First-principles data

formula	space group	system	experiment	functional	remark	ω_max(Γ) [cm^-1]
Cu-Ga-Sn compound Cu₂Ga₂Sn	P3̄m1, trigonal	-	-	r²SCAN	without LO-TO splitting	176
CS2	P42/mnm	+0.75% biaxial strain in the (001) plane	unstrained CS2 (Cmce): highest zone-centre phonon = 1530 cm⁻¹ (ATR infrared)	PET-OMAD-S+D3(BJ) (machine-learned potential)	doubtful: it relaxed to a cell whose proportions differ from the given one's by over 8%; without LO-TO splitting	1514